Calculated properties

DFT-r2SCAN run on BaCaNi2Si2 in P4mm finished: density of states within about 0.2 eV of the Fermi energy = 0.646 states/eV per atom, modulus of rigidity (Hill average) = 21.83 GPa, Hill Young's modulus EH = 52.23 GPa, C11 = 105.0 GPa, C12 = 0.50 GPa, C13 = 16.36 GPa
HISS run on SnGe2Si2 in Cm finished: theoretical direct gap Eg,dir = 1.015 eV, hole effective mass (harmonic mean over directions) = 0.155 mₑ
DFT-PBEsol run on cubic Y6LuScO2 in Fm-3m, no. 225 finished: compression modulus = 70 GPa
DFT (LDA) run on tetragonal Cs2Na2SeTe in P4mm, no. 99 finished: ΔEf = -1.2 eV atom⁻¹
DFT-PBEsol run on LaAu2Sn2 in P21/m finished: mean atomic volume = 24 Å³ per atom
DFT-PBEsol run on trigonal HfTaSi2C4 in P3m1, no. 156 finished: compression modulus = 192 GPa
DFT-HSE06 run on orthorhombic InAg2Sb in Pmmm, no. 47 (remark: doubtful: it includes the strain energy of another functional's geometry) finished: ΔEf = 0.1 eV atom⁻¹
DFT-PBEsol run on orthorhombic indium monosulfide in Pnnm, no. 58, ε_biax = -0.5% in the (100) plane finished: lowest optical phonon frequency at Γ (imaginary shown as negative) = 40.26 1/cm, mean high-frequency relative permittivity = 10.36, isotropically averaged refractive index n(λ → ∞) = 3.219
DFT-PBEsol run on tetragonal HZO in I41/a, no. 88 finished: mass density = 8.438 g/cm^3, average nearest-neighbor distance ⟨dNN⟩ = 2.060 Å, a-axis lattice constant = 5.048 Å, unit-cell parameter c = 10.31 Å, mean separation ⟨d⟩ between hafnium and its 4 closest neighbors = 2.056 Å, mean separation ⟨d⟩ between zirconium and its 4 closest neighbors = 2.078 Å
PET-MAD-S 1.6 (machine-learned potential) run on rhombohedral SnZrCl6 in R-3, no. 148, +1.6% [0001] uniaxial strain finished: mean atomic volume = 28 Å³ per atom
PET-MAD-S 1.6 (machine-learned potential) run on tetragonal YLuV2Se8 in I-4, no. 82, +1.5% biaxial (001) strain at constant perpendicular cell length finished: lowest optical phonon frequency at Γ (imaginary shown as negative) = 52.99 1/cm
DFT (LDA) run on cubic Sr6ZrO8 in Fm-3m, no. 225, at 2 GPa finished: theoretical bandgap energy = 3.8 eV
DFT (LDA) run on tetragonal CsRbCa2P2 in P4mm, no. 99 finished: CBM effective mass = 0.36 mₑ
GAM run on tetragonal bismuth oxyselenide in I4/mmm, no. 139, -1% [100] uniaxial strain finished: mean atomic volume = 20 Å³ per atom; vs experimental value: unstrained Bi2O2Se (I4/mmm): volume 18.49 Å³/atom (diffraction)
SevenNet-l3i5 (machine-learned potential) run on tetragonal MoPdNi2Ge2 in P4mm, no. 99, -0.5% [001] uniaxial strain finished: lowest optical phonon frequency at Γ (imaginary shown as negative) = 80.40 1/cm
DFT-PBEsol run on monoclinic Rb2I2BrCl in Cm, no. 8, 1:1 superlattice finished: CBM effective mass = 0.70 mₑ
PBEsol+D3(BJ) run on hexagonal nitrogen in P63/mmc, no. 194 finished: mean atomic volume = 21 Å³ per atom
DFT-PBEsol run on trigonal Sc2Cu2GeSn in P3m1, no. 156 (remark: doubtful) finished: direction-averaged Drude plasma frequency = 2.136 eV, c-axis Drude plasma frequency = 1.458 eV, ρλ figure of merit for c-axis transport = 91.20 10⁻¹⁶ Ω m²
PET-OMAD-S (machine-learned potential) run on hexagonal TiCu2 in P6/mmm, no. 191 finished: mean atomic volume = 13 Å³ per atom
DFT-r2SCAN run on orthorhombic Ta2NbCN2 in Imm2, no. 44 finished: a-axis lattice constant = 5.853 Å, lattice constant b = 9.195 Å, unit-cell parameter c = 5.203 Å, mass density = 11.74 g/cm^3, average nearest-neighbor distance ⟨dNN⟩ = 2.089 Å
r2SCAN+SOC run on orthorhombic RuCu2Al in Pmmm, no. 47 finished: mean atomic volume = 13 Å³ per atom
PET-OMat-S (machine-learned potential) run on rhombohedral NaH3N3C3O3Cl in R3m, no. 160, ε_biax = -1.5% in the (0001) plane finished: energy difference ΔE with respect to the unstrained lattice = 1.090 meV atom⁻¹, average in-plane stress (σxx + σyy)/2 (tensile > 0) = -0.782 GPa
optB88-vdW run on BaPtTlSn2 in Imm2 finished: density of states within about 0.2 eV of the Fermi energy = 0.459 states/eV per atom
DFT-r2SCAN run on MgZn3Se2Te2 in Amm2 (remark: without LO-TO splitting) finished: highest phonon wavenumber at q = 0 (without LO–TO splitting) = 289 1/cm
DFT-PBEsol run on Sc3CoNiPt in I4/mmm finished: magnetic moment per atom = 0.1 Bohr magnetons per atom
HSEsol run on α-TiCr2 finished: density of states within about 0.2 eV of the Fermi energy = 0.327 states/eV per atom
HISS run on rhombohedral MgZnSe2 in R-3m, no. 166 (remark: doubtful) finished: hole effective mass (harmonic mean over directions) = 0.510 mₑ
DFT-r2SCAN run on Hg2SSe in I-42d, on the lattice of Cd2SSe finished: average nearest-neighbor distance ⟨dNN⟩ = 2.575 Å, average of the 4 shortest interatomic distances from the Hg site = 2.601 Å
DFT-r2SCAN run on trigonal CsLiTeCl6 in P312, no. 149, at 6 GPa finished: theoretical bandgap energy = 2.5 eV
DFT-PBEsol run on tetragonal Ag9Li in P4/mmm, no. 123 (remark: without LO-TO splitting) finished: highest phonon wavenumber at q = 0 (without LO–TO splitting) = 352 1/cm
RPA@r2SCAN run on orthorhombic TaNb2W2Mo in Cmmm, no. 65 finished: ΔEf = -0.1 eV atom⁻¹
HSE06+BSE run on beta-silicon nitride in P63/m, no. 176, uniaxially strained by -2.25% along [11-20], zero transverse strain finished: refractive index at 589 nm including excitonic effects = 2.137; vs experimental value: unstrained Si3N4 (β, P63/m): refractive index 2.05 (at 589 nm, least principal value)